DFT results

## HfZrRuN<sub>3</sub> (hafnium zirconium ruthenium nitride) (P2<sub>1</sub>/m, #11)
revPBE results
V/N: 11.7 Å³/atom

## GeO<sub>2</sub>Zn (Cmc2<sub>1</sub>, #36)
HSE06@PBE results
calculated minimum direct band gap: 3.115 eV

## Sn3S2Se4 (R3)
LDA results
CBM effective mass: 0.28 mₑ

## Mo-W compound MoW<sub>3</sub> (Fm-3m, #225)
optB88-vdW results
V/N: 16.0 Å³/atom

## CuAl2-type NiZr<sub>2</sub>, under biaxial strain of +3% in the (001) plane
PBE results
a: 6.695 Å
unit-cell edge length c: 5.076 Å
density: 7.041 g/cm³
mean nearest-neighbour distance: 2.721 Å
min. Zr–1NN distance: 2.813 Å
largest Zr–ligand distance in the first coordination shell: 3.551 Å
expt.: unstrained NiZr2 (CuAl2 (C16) type, I4/mcm): a = 6.483, c = 5.267 Å (298 K); unstrained NiZr2 (I4/mcm): density = 7.234 g/cm³ (single crystal, 293 K)

## Sr<sub>2</sub>ZrTiO<sub>6</sub> (strontium zirconium titanium oxide) (Pmm2, #25)
PBEsol results
remark: doubtful
reciprocal of the direction-averaged inverse hole effective mass: 1.431 mₑ

## zinc-blende MgO
optB88-vdW+U results
V/N: 12.0 Å³/atom
expt.: MgO (Fm-3m): volume = 9.44 Å³/atom (diffraction)

## CsCuH<sub>4</sub>O<sub>5</sub>S (Cm, #8)
MACE-MPA-0 (machine-learned potential) results
V/N: 14.0 Å³/atom

## S<sub>7</sub>Sn<sub>3</sub>TeTi (R3m, #160), under biaxial strain of -0.75% in the (0001) plane
PBE results
strain along the (0001) plane normal: 0.446 %

## LiInS<sub>2</sub> (lithium indium sulfide) (P3m1, #156)
SevenNet-l3i5 (machine-learned potential) results
remark: without LO-TO splitting
top zone-centre optical mode: 398 1/cm
expt.: LiInS2 (Pna21): highest zone-centre phonon = 400 cm⁻¹ (at room temperature, by infrared reflectivity, on a single crystal)

## GaIn<sub>7</sub>Se<sub>7</sub>Te (P3m1, #156), shear strain of +1.8% between the [11-20] and [0001] directions
PBE+D3(BJ) results
E(ε) − E(0): 0.305 meV atom⁻¹
shear stress τ: 0.185 GPa

## ZnCdSn2O6 (R3)
PBEsol results
calculated minimum direct band gap: 1.278 eV

## MoReSTe<sub>3</sub> (P3m1, #156)
rVV10 results
average DOS within approximately ±0.2 eV of the Fermi level: 0.680 states/eV per atom

## spinel Y2CdS4 (Fd-3m), -1.5% biaxial strain in the (001) plane
PBEsol results
remark: doubtful
average high-frequency dielectric constant: 6.500
mean long-wavelength refractive index: 2.550

## VSi (vanadium silicide) (F-43m, #216)
r2SCAN results
formation energy: 1.01 eV atom⁻¹

## rock-salt BaS
PBE+D3(BJ) results
formation energy: -2.29 eV atom⁻¹
expt.: formation enthalpy = -460.2 kJ/mol, or -2.385 eV/atom (298.15 K)

## WTi3O8 (C2/m), -1% biaxial strain in the (001) plane
r2SCAN results
V/N: 10.7 Å³/atom

## Zr-Cu-Pb compound ZrCuPb<sub>2</sub> (P4/nmm, #129), under biaxial strain of +1.2% in the (001) plane
LDA results
calculated energy band gap: 0.00 eV

## alpha-quartz O<sub>2</sub>Si (P3<sub>2</sub>21, #154)
r2SCAN results
formation energy: -3.03 eV atom⁻¹
expt.: formation enthalpy = -910.7 kJ/mol, or -3.1463 eV/atom (low quartz (α), 298 K)

## GeSn<sub>7</sub> (P-43m, #215), uniaxial [110] strain of +1.6%
WC results
average DOS within approximately ±0.2 eV of the Fermi level: 0.093 states/eV per atom

## C<sub>2</sub>CaO<sub>6</sub>Sr (Pmc2<sub>1</sub>, #26), under biaxial strain of +0.75% in the (001) plane
r2SCAN+D4 results
remark: doubtful
reciprocal of the direction-averaged inverse hole effective mass: 3.904 mₑ

## SrPbHf<sub>2</sub>O<sub>6</sub> (strontium lead hafnium oxide) (Pmm2, #25)
PBEsol results
density: 8.806 g/cm³
mean nearest-neighbour distance: 2.152 Å
a: 4.110 Å
cell parameter along the b axis: 8.243 Å
unit-cell edge length c: 4.163 Å
average distance from the Sr site to its 12 nearest neighbors: 2.899 Å

## MoSSe, nanosheet
PBEsol results
mean nearest-neighbour distance: 2.449 Å
geometric thickness (center to center of the outermost atoms): 3.347 Å
a: 3.155 Å
average distance from the Mo site to its 6 nearest neighbors: 2.475 Å

## NbMoV<sub>2</sub>O<sub>8</sub> (niobium molybdenum vanadium oxide) (Pmmm, #47), under biaxial strain of +1.6% in the (001) plane
PBEsol results
net magnetic moment μ: 0.33 μB per atom

## TaNbP<sub>2</sub> (tantalum niobium phosphide) (Imm2, #44)
PET-OMat-S (machine-learned potential) results
V/N: 16.0 Å³/atom

## Fe-Pt-Pd compound Fe<sub>12</sub>Pt<sub>3</sub>Pd (I4/mmm, #139)
MACE-MPA-0 (machine-learned potential) results
B<sub>0</sub>: 160 GPa

## ZrTi<sub>3</sub>N<sub>4</sub> (zirconium titanium nitride) (C2/m, #12), under biaxial strain of +1% in the (010) plane
PBE results
average DOS within approximately ±0.2 eV of the Fermi level: 0.430 states/eV per atom
E(ε) − E(0): 3.084 meV atom⁻¹
mean in-plane normal stress in the tension-positive convention: 4.944 GPa

## Ni-Cu-In compound Ni<sub>5</sub>Cu<sub>3</sub>In<sub>4</sub> (P3m1, #156), uniaxial [0001] strain of +1%
PBEsol results
⟨ε<sub>⊥</sub>⟩: -0.252 %

## Cd2Pb3Se2Te3 (Cm)
revPBE results
remark: doubtful: it relaxed to a cell whose proportions differ from the given one's by over 8%
formation energy: -0.40 eV atom⁻¹

## Au-Ag-Ni-In compound Au<sub>9</sub>Ag<sub>2</sub>NiIn<sub>3</sub> (P3m1, #156)
PBEsol results
average DOS within approximately ±0.4 eV of the Fermi level: 0.437 states/eV per atom

## Ge2HfSiO6 (P4/mmm)
PBE results
CBM effective mass: 0.23 mₑ

## cubic CaCl<sub>3</sub>Cs, under biaxial strain of +1.5% in the (110) plane
PBE results
density: 2.790 g/cm³
mean nearest-neighbour distance: 2.962 Å
min. Ca–1NN distance: 2.738 Å
largest Ca–ligand distance in the first coordination shell: 2.773 Å
strain along the (110) plane normal: -1.114 %
expt.: unstrained CaCl3Cs (Pm-3m): density = 2.9 g/cm³